Measurements on MoP (P-6m2) find a = 3.23, c = 3.207 Å (WC type, hexagonal) and a density of 7.34 g/cm³ (hexagonal, 298 K).
Q: What does r²SCAN give for hexagonal molybdenum phosphide?
A: The cell parameter a is 3.235 Å, the cell length c is 3.181 Å, the mass per unit volume is 7.310 g cm⁻³, the mean nearest-neighbor separation is 2.453 Å, the minimum first-shell distance around P is 2.453 Å and the longest P bond length in the first coordination shell is 2.453 Å.

Task: estimate the r²SCAN result for ordered Ta$_{0.1}$Nb$_{0.9}$ (#123) (+2% biaxial strain in the (001) plane).
Answer: cell parameter a 3.366 Å, cell length c 16.12 Å, mass per unit volume 9.247 g cm⁻³, mean nearest-neighbor separation 2.872 Å, minimum first-shell distance around Nb 2.867 Å and longest Nb bond length in the first coordination shell 2.880 Å

Q: What does r²SCAN give for the Ti-Ru-Al compound TiRu$_3$Al$_5$ (#44)?
A: The cell parameter a is 4.192 Å, the unit cell dimension b is 12.23 Å, the cell length c is 5.867 Å, the mass per unit volume is 5.364 g cm⁻³, the mean nearest-neighbor separation is 2.509 Å and the minimum first-shell distance around Ti is 2.484 Å.

Q: What does r²SCAN give for ordered Hf$_{0.5}$Zr$_{0.5}$Mo$_2$O$_8$ (#5) (+0.5% biaxial strain in the (001) plane)?
A: The cell parameter a is 11.56 Å, the unit cell dimension b is 7.896 Å, the cell length c is 7.456 Å, the mass per unit volume is 5.272 g cm⁻³, the mean nearest-neighbor separation is 1.830 Å and the minimum first-shell distance around Hf is 2.114 Å.

Task: estimate the r²SCAN+D3(BJ) result for SeTeZr (#12) (+1.6% uniaxial strain along [010]).
Answer: cell parameter a 14.39 Å, unit cell dimension b 3.954 Å, cell length c 6.708 Å, mass per unit volume 5.736 g cm⁻³, mean nearest-neighbor separation 2.757 Å and minimum first-shell distance around Zr 2.682 Å

Q: What does r²SCAN give for Hf2Ti2NbN5 (R-3m)?
A: The cell parameter a is 3.116 Å, the cell length c is 37.96 Å, the mass per unit volume is 9.608 g cm⁻³, the mean nearest-neighbor separation is 2.184 Å, the minimum first-shell distance around N is 2.131 Å and the longest N bond length in the first coordination shell is 2.251 Å.

Measurements on unstrained InSe (hexagonal, P63/mmc) find a density of 5.55 g/cm³. Measurements on unstrained InSe (β, P63/mmc) find a = 4, c = 16.62 Å (exfoliated flakes, X-ray diffraction).
Task: estimate the r²SCAN+D3(BJ) result for β-indium monoselenide (+2% uniaxial strain along [0001]).
Answer: cell parameter a 4.013 Å, cell length c 17.30 Å, mass per unit volume 5.336 g cm⁻³, mean nearest-neighbor separation 2.644 Å, minimum first-shell distance around Se 2.644 Å and longest Se bond length in the first coordination shell 2.644 Å

Q: What does GGA-PBEsol give for the chromium gallium carbide Cr$_3$GaC$_2$ (#194)?
A: The cell parameter a is 2.861 Å, the cell length c is 16.98 Å, the mass per unit volume is 6.890 g cm⁻³, the mean nearest-neighbor separation is 2.060 Å, the minimum first-shell distance around C is 1.918 Å and the longest C bond length in the first coordination shell is 2.040 Å.

In experiments on BaNbO3 (Pm-3m) at ambient pressure, a = 4.039 Å (diffraction).
Task: estimate the r²SCAN result for cubic perovskite BaNbO$_3$ (at 2 GPa).
Answer: cell parameter a 4.085 Å, mass per unit volume 6.777 g cm⁻³, mean nearest-neighbor separation 2.212 Å and mean distance between the niobium site and the 6 closest atoms 2.043 Å

Q: What does GGA-PBEsol give for tetragonal Mn₂AgSnS₄ (I4̄2m)?
A: The cell parameter a is 5.519 Å, the cell length c is 11.45 Å, the mass per unit volume is 4.427 g cm⁻³ and the mean nearest-neighbor separation is 2.370 Å.

As measured, C12H36Cl12O6S6Tc3 (P-1) has a = 8.703, b = 8.968, c = 13.901 Å (200 K, X-ray diffraction, on the paper's own axes).
Q: What does r²SCAN+rVV10 give for C$_{12}$H$_{36}$Cl$_{12}$O$_6$S$_6$Tc$_3$ (#2)?
A: The cell parameter a is 8.567 Å, the unit cell dimension b is 8.805 Å, the cell length c is 13.69 Å, the mass per unit volume is 1.997 g cm⁻³, the mean nearest-neighbor separation is 1.408 Å and the minimum first-shell distance around Cl is 2.307 Å.

Task: estimate the r²SCAN result for Mn2Ni4PtPd (Pmmm) (+0.75% biaxial strain in the (001) plane).
Answer: cell parameter a 3.701 Å, unit cell dimension b 3.723 Å, cell length c 7.319 Å, mass per unit volume 10.64 g cm⁻³, mean nearest-neighbor separation 2.601 Å and minimum first-shell distance around Pd 2.602 Å

Task: estimate the HSE result for Cs5AuO2Te (P4/mmm) (-0.75% uniaxial strain along [001]).
Answer: cell parameter a 6.015 Å, cell length c 9.776 Å, mass per unit volume 4.793 g cm⁻³, mean nearest-neighbor separation 2.773 Å, minimum first-shell distance around Te 3.981 Å and longest Te bond length in the first coordination shell 4.254 Å

Experimentally, AuCl3 (P21/c) has a = 6.57, b = 11.04, c = 6.44 Å (X-ray cell quoted from Acta Cryst. 11, on the paper's own axes) and a density of 4.7 g/cm³.
Task: estimate the r²SCAN+D3(BJ) result for gold trichloride (AuCl$_3$) (#14).
Answer: cell parameter a 6.470 Å, unit cell dimension b 10.95 Å, cell length c 6.357 Å, mass per unit volume 4.858 g cm⁻³, mean nearest-neighbor separation 2.283 Å and angle β between the conventional lattice vectors a and c 112.9 degrees

Task: estimate the HSE06+D3 result for F$_2$O$_6$P$_2$Ti (#147) (at 1 GPa).
Answer: cell parameter a 5.144 Å, cell length c 6.035 Å, mass per unit volume 2.928 g cm⁻³, mean nearest-neighbor separation 1.546 Å, minimum first-shell distance around O 1.501 Å and longest O bond length in the first coordination shell 1.501 Å

Task: estimate the r²SCAN+D3(BJ) result for hafnium ditelluride (HfTe$_2$) (#186) (-0.8% biaxial strain in the (0001) plane).
Answer: cell parameter a 3.938 Å, cell length c 13.79 Å, mass per unit volume 7.777 g cm⁻³, mean nearest-neighbor separation 2.872 Å, minimum first-shell distance around Hf 2.870 Å and longest Hf bond length in the first coordination shell 2.875 Å